First-principles data

A (001) slab of Mg4TiN4 (P-1) (terminated by half a plane of Mg, with N beneath, from the bulk band edges) was studied in r²SCAN, where its conduction band minimum below the vacuum level equals 2.0 eV.

The Th_Sr defect in SrThBr6 (Pmma) (growth conditions giving the lowest defect formation energy) was studied in r2SCAN+rVV10 with HSE06 band edges (remark: further charges may be stable), where its E_f(q = +2, EF = E_VBM) equals -6.32 eV and its E_f(q = +1, EF = E_VBM) equals -3.51 eV.

TiV15O24 (P1) was studied in r²SCAN, where its μ0M equals 0.073 T and its spin polarization ratio at the Fermi level equals 3 %.

A (001) slab of iron(III) niobate (C2/m) (O-terminated, with O and FeO beneath, from the bulk band edges) was studied in HSE06, where its valence band maximum below the vacuum level equals 7.7 eV.

Measurements on AgAlO2 (Pna21) find a volume of 12.73 Å³/atom (diffraction). Within r²SCAN, orthorhombic silver aluminate is found to have a volume per atom of 13 Å3/atom.

Within PBE0, a nearest-neighbor B_Si–B_Si pair in sinoite (disilicon dinitride oxide) (remark: the host may rearrange around B_Si–B_Si(+1); the host may rearrange around B_Si–B_Si(0)) is found to have a transition level ε(0/+) measured from the VBM of 1.46 eV.

A (001) slab of RhSb (Pnma) (Sb-terminated, with Rh beneath) was studied in r²SCAN, where its work function equals 4.7 eV.

The (110) surface of Sr3B2S6 (C2/c) (ending in Sr over S) was studied in r²SCAN, where its specific surface energy equals 0.4 J m⁻².

Within r²SCAN, the V_B^0 defect in calcite-type scandium borate (at the B-rich extreme) is found to have a formation energy before relaxation of 11.37 eV and a ΔM_net of 1 μB.

Within HSE06, a (100) slab of Al(OH)2Br·2H2O (C2/c) (terminated by half a plane of H, with half a plane of H and O beneath, from the bulk band edges) is found to have a valence band maximum below the vacuum level of 7.0 eV.

The Ge_Sb defect in half-Heusler yttrium platinum antimonide was studied in r2SCAN with HSE06 band edges, where its transition level ε(−/0) measured from the VBM equals 0.01 eV and its transition level ε(−/0) measured down from the CBM equals 0.78 eV.

Within r²SCAN, a (10-10) slab of Co2Al2Si (P-3m1) (terminated by half a plane of Si, with CoAl beneath) is found to have a work function of 4.7 eV.

The H_i defect in ordered Mg0.5Cd0.5Te (I-42d) was studied in HSE06, where its transition level ε(−/+) measured from the VBM equals 1.33 eV and its transition level ε(−/+) measured down from the CBM equals 1.12 eV.

Within r²SCAN, a (100) slab of potassium tetrafluoroargentate(III) (I4/mcm) (terminated by 2 F, with KAg beneath, from the bulk band edges) is found to have a conduction band minimum below the vacuum level of 6.3 eV.

W on Sb's site in Sr2YSbO6 (P21/c) was studied in r2SCAN with HSE06 band edges (remark: further charges may be stable), where its transition level ε(−/0) measured from the VBM equals 4.76 eV and its transition level ε(−/0) measured down from the CBM equals 1.01 eV.

Within r2SCAN+rVV10, a (001) slab of Sb4(P2Se6)3 (P21/c) (Se-terminated, with Se beneath) is found to have a specific surface energy of 0.2 J m⁻².